Simulation summary

Calculations on SrTeSe₂ in No. 113 with r2SCAN+rVV10 yield a mean atomic volume of 27.2 Å^3/atom.
Calculations on Mg₂AlGe₂P₅ in No. 20 with G₀W₀@r2SCAN yield a calculated E_g,dir − E_g (G0W0, no excitonic effects) of 0.13 eV.
With r2SCAN, we obtain for CuTiSe₂ in No. 11 a bulk modulus B_0 of 56 GPa.
Calculations on the (110) surface of Hg3Zn7Si10As20 in C2 with r2SCAN (remark: may be polar) yield a γ_surf of 0.78 J/m^2.
With r2SCAN+U, at the ground state's structure, we obtain for Rb₃GdMgHfO₆ in No. 5 an estimated energy separation from the Ce³⁺ 5d state to the conduction band minimum of 0.42 eV.
With r2SCAN, we obtain for TiCoZn₂ in No. 139 a mean atomic volume of 13.3 Å^3/atom.
Experimentally, Sr5Al2Sb6 (Pnma) has a shear modulus of 18.9 GPa (speed of sound). With r2SCAN+rVV10, we obtain for Sr₅Al₂Sb₆ in No. 55 a shear modulus of 27 GPa and a Young's modulus of elasticity of 66 GPa.
With r2SCAN+rVV10, we obtain for CuGa₃Te₅ in No. 198 an E_form of -0.31 eV/atom.
Calculations on sodium replacing strontium (NaSr) in SrSiN₂ in No. 14 with the study of a defect (r2SCAN, against HSE06's band edges, with one trapped carrier's self-interaction removed) yield a ΔH_f of the defect at E_F = E_VBM + E_g/2 in its most favorable growth limit of 0.28 eV.
Calculations on ordered CoSb₁.₅As₀.₅ in No. 2 with r2SCAN yield a bulk modulus B_0 of 114 GPa.
With r2SCAN, we obtain for the (101̄0) surface plane of YAl₄N₅ in No. 186 a γ_surf of 1.87 J/m^2.
Calculations on the (001) surface plane of CsRuIr₂As₃ in No. 22 with r2SCAN yield a vacuum work function of 1.53 eV.
With r2SCAN+U, we obtain for Ba6Zn2MnHfMo2O18 in Immm a mean atomic volume of 13.3 Å^3/atom.
Calculations on Cd₂SbBr₂ in No. 14 with r2SCAN+D4 yield a bulk modulus B_0 of 27 GPa.
With r2SCAN, we obtain for Pt₆SnTe in No. 107 a shear modulus of 47 GPa and a Young's modulus of elasticity of 130 GPa.
With r2SCAN+rVV10, we obtain for Cs₂NaTaTe₄ in No. 134 (remark: with most of the surface rearranged) a Wulff shape elongation of 1.24, a flatness of the Wulff construction of 1, a proportion of the equilibrium particle surface occupied by the dominant facet type of 59 %, an area-weighted mean surface energy from the Wulff construction of 0.26 J/m^2, a formation energy of a 5 nm nanoparticle of -0.813 eV/atom and a Wulff shape sphericity Ψ of 0.93.
Calculations on a neutral Fe vacancy in Fe35Ga2Al7Si26 in R-3 with r2SCAN yield a vacancy-induced change in total magnetic moment of 0.55 μ_B.
Calculations on Ba₂Sn₃O₈ in No. 12 with r2SCAN yield a bulk modulus B_0 of 106 GPa.
Calculations on K₂ScCuP₂ in No. 115 with r2SCAN+rVV10 yield a magnetic moment per atom of 0.00 Bohr magnetons per atom.
Calculations on HfPt5Al in P4/mmm with r2SCAN yield a ρ_calc of 17.28 g/cc, a cohesive energy of 6.39 eV/atom and a N(E_F) of 0.299 per eV per atom.
Calculations on the (131) surface plane of LiInHfZrS₆ in No. 5 with r2SCAN+rVV10 yield a γ_surf of 0.59 J/m^2.
Calculations on the (010) surface plane of BaLaMgSbO₆ in No. 7 with r2SCAN yield a γ_surf of 1.34 J/m^2.
Experimentally, Zn2V2O7 (C2/m) has a volume of 12.71 Å³/atom (diffraction). Calculations on Zn2V2O7 in P-1 (no spin) with r2SCAN+rVV10 yield a mean atomic volume of 12.2 Å^3/atom.
With r2SCAN, we obtain for the (0001) surface plane of Li₂MoN₂ in No. 194 a valence band maximum below the vacuum level of 2.44 eV.
Calculations on a neutral vacant sulfur site (VS) in LiScHf₂S₆ in No. 162 with r2SCAN yield a vacancy-induced change in total magnetic moment of 1.13 μ_B.
With r2SCAN, we obtain for Co₃Ir in No. 11 a mean atomic volume of 11.9 Å^3/atom.
Calculations on SiB₆CP₆ in No. 160 with r2SCAN+rVV10 yield a mean atomic volume of 11.5 Å^3/atom.
Calculations on KZnRhSe₃ in No. 160 with HSE06 yield an E_form of -0.90 eV/atom.
With r2SCAN, we obtain for Ag₁₁CuV₁₂F₇₂ in No. 10 an E_form of -2.55 eV/atom.
With r2SCAN, we obtain for Cs₂Cd₂O₃ in No. 12 a ρ_calc of 5.94 g/cc and a cohesive energy of 2.96 eV/atom.
Calculations on Ti₂MnCu₂Zn₂ in No. 139 with r2SCAN yield a bulk modulus B_0 of 141 GPa.
Calculations on SnGe2S6 in Fdd2 with HSE06 yield a calculated electronic band gap of 3.40 eV.